When MgCd2Se3 [Imm2] is calculated with ensemble Monte Carlo (on r²SCAN's valleys corrected by HSE06), the mean electron velocity over the first 50 nm of travel (E = 100 kV/cm) is 2.89 10⁷ cm/s and the drift velocity of electrons in an electric field of 100 kV/cm is 1.06 10⁷ cm/s.
We ran r²SCAN on AlBS4Zn [No. 82] and found that its cell volume per atom is 18.7 Å3/atom.
We ran r²SCAN on the LaO6SbTi (11-22) surface [No. 149] and found that its surface energy γ is 1.04 J/m^2.
When the Be2PtTa2 (100) surface [No. 127] is calculated with r²SCAN, the surface energy γ is 3.27 J/m^2.
When BiLa4Te7 [No. 111] is calculated with r²SCAN+rVV10, the formation enthalpy is -1.59 eV atom⁻¹.
When Cu2S4SiZn [No. 31] is calculated with HSE, the magnetic moment per atom is 0.00 Bohr magnetons per atom.
When inverse spinel NiFe2O4 [Imma] is calculated with HSE, the mean free path above which phonons carry half of the heat at 300 K (Boltzmann transport, HSE06) is 195.0 nm and the HSE06-BTE ratio of four-phonon to total scattering for heat-conducting modes at T = 300 K is 4.2 %.
When AlNiTa [No. 38] is calculated with r²SCAN, the cell volume per atom is 13.9 Å3/atom.
We ran r²SCAN on Sc11Cu4Al9 [Cmmm] and found that its incompressibility is 88 GPa.
We ran r²SCAN on NaO3P [No. 14] and found that its formation enthalpy is -2.39 eV atom⁻¹. As measured, NaO3P (phase not stated) has a formation enthalpy of -2.503 eV/atom (298 K).
We ran r²SCAN on Heusler Ni2MnSn [Fm-3m] and found that its magnetic moment per atom is 1.11 Bohr magnetons per atom. Experimentally, it has a saturation moment per atom of 1.02 μB.
We ran RPBE on BSc3Sn [No. 221] (compare: elements) and found that its RPBE band gap is 0.00 eV.
We ran HSE on hexagonal Si2W [No. 180] and found that its minimum direct CB1–CB2 splitting near the CBM (HSE06, up to 5 eV) is 0.68 eV.
We ran r²SCAN's bands fitted to HSE06's (with spin-orbit coupling) on CdGaSbTe [Pca21] (temperature: 600, bands: hse06, carriers: holes, doping: 19) and found that its HSE06+SOC band gap of the bands used is 0.98 eV.
We ran r²SCAN+rVV10 on S2Sn [No. 14] and found that its shear modulus is 8 GPa and its modulus of elasticity in tension is 19 GPa.
We ran r²SCAN on O4Y2 [No. 12] and found that its cell volume per atom is 12.9 Å3/atom. In the lab, O4Y2 (P21/c) shows a volume of 17.16 Å³/atom (diffraction).
When Ga4GeSb2Te [I-42m] is calculated with DD-r²SCANH with spin-orbit coupling, the DD-r²SCANH direct–fundamental gap difference Eg,dir − Eg is 0.00 eV.
When GeO3Sr [No. 2] is calculated with r²SCAN, the εs is 8.8. Experiment gives GeO3Sr (perovskite, Pm-3m) a static permittivity of 100 (approximate, powdered compact, capacitance at 100 kHz, decompressed high-pressure phase, far-IR reflectivity and capacitance).
We ran r²SCAN+rVV10 on chalcopyrite AgAlS2 [No. 122] and found that its computed Eg^dir is 2.50 eV. Measurements on AgAlS2 (I-42d) find a band gap of 3.13 eV (chalcopyrite).
When Cd4Se3Te [No. 25] is calculated with an optimally tuned hybrid (PBE-based), the optimally tuned short-range exact-exchange fraction is 34.0 % and the spread of the Wannier function used for tuning is 3.42 Å².
When orthorhombic CrO4V is calculated with r²SCAN+U (remark: without scattering by spins), the a-axis lattice thermal conductivity κ_lat at 300 K (r2SCAN+U, phonon BTE) is 29.21 W/m·K, the b-axis κL at 300 K from the phonon BTE with r2SCAN+U is 26.45 W/m·K, the r²SCAN+U Boltzmann transport lattice thermal conductivity κ_lat along [001] at 300 K is 29.07 W/m·K, the largest eigenvalue of κ_lat (r2SCAN+U, phonon BTE, T = 300 K) is 29.21 W/m·K and the r2SCAN+U BTE mean phonon thermal conductivity at 300 K neglecting phonon-isotope scattering is 28.39 W/m·K.
When the AgRhTm4 (110) surface [No. 216] is calculated with r²SCAN, the WF is 3.29 eV.
We ran r²SCAN's bands fitted to HSE06's (with spin-orbit coupling) on BaGeHIn [No. 156] and found that its HSE06+SOC band gap of the bands used is 0.69 eV.
When La2Si2Tm [No. 127] is calculated with phonons alone in r²SCAN, at 300 K, the electron MFP at 300 K (r²SCAN, incl. SOC correction if any) is 2.2 nm and the resistivity due to electron-phonon scattering at 300 K is 128.27 μΩ-cm.
We ran r²SCAN+rVV10 on Be2MgTe3 [No. 36] and found that its theoretical density is 4.58 g/cm^3, its energy above the convex hull of competing phases is 34 meV atom⁻¹ and its E_coh per atom is 3.47 eV atom⁻¹.
We ran DD-RSH-CAM on LiN3Si2 [No. 36] and found that its computed energy by which the lowest direct gap exceeds the band gap with the DD-RSH-CAM functional is 0.47 eV.
When Ba3Sr3Bi2N2 [P63/mmc] is calculated with a photodiode's simulation (drift-diffusion, with HSE06's gap and carriers and r²SCAN+rVV10's spectrum), the PD bandwidth is 5.44 GHz, the efficiency-bandwidth product is 5.08 GHz, the saturation photocurrent per unit area is 1586.3 A/cm² and the quantum efficiency at a wavelength of 980 nm is 93 %.
When CrO2 [Pnma] is calculated with HSE (remark: without scattering by spins), the lattice thermal conductivity along the a axis at 300 K from the Boltzmann transport equation with HSE06 is 17.88 W/m·K, the HSE06 phonon thermal conductivity in the b direction at 300 K from Boltzmann transport theory is 40.50 W/m·K, the c-axis κl at T = 300 K obtained by solving the BTE at the HSE06 level is 15.04 W/m·K, the orientation-averaged phonon thermal conductivity at 300 K excluding phonon-isotope scattering (BTE with the HSE06 hybrid functional) is 24.59 W/m·K and the lattice thermal conductivity along the most conductive direction at 300 K from the Boltzmann transport equation with HSE06 is 40.50 W/m·K.
We ran r²SCAN+rVV10 on Cs2Pt3Se4 [Fmmm] and found that its theoretical density is 7.56 g/cm^3, its energy above the convex hull of competing phases is -9 meV atom⁻¹ and its E_coh per atom is 4.23 eV atom⁻¹.
We ran phonons alone in r²SCAN, at 300 K on CoSi2Tb [No. 63] and found that its electron MFP at 300 K (r²SCAN, incl. SOC correction if any) is 5.3 nm and its resistivity due to electron-phonon scattering at 300 K is 24.96 μΩ-cm.
We ran r²SCAN on the Ce5Hf2O12 (11-2) surface [No. 12] and found that its surface energy γ is 0.87 J/m^2.
When AuLi2Sn [No. 216] (wavelength: 633, thickness: 10) is calculated with GGA-PBEsol, the CIELAB a* is 43, the color coordinate b* is -20, the C* value in CIELAB colour space is 47, the solar absorptance αs (flat surface) is 33 %, the luminous transmittance in daylight (10 nm film) is 76 % and the width of the hyperbolic energy window is 0.00 eV.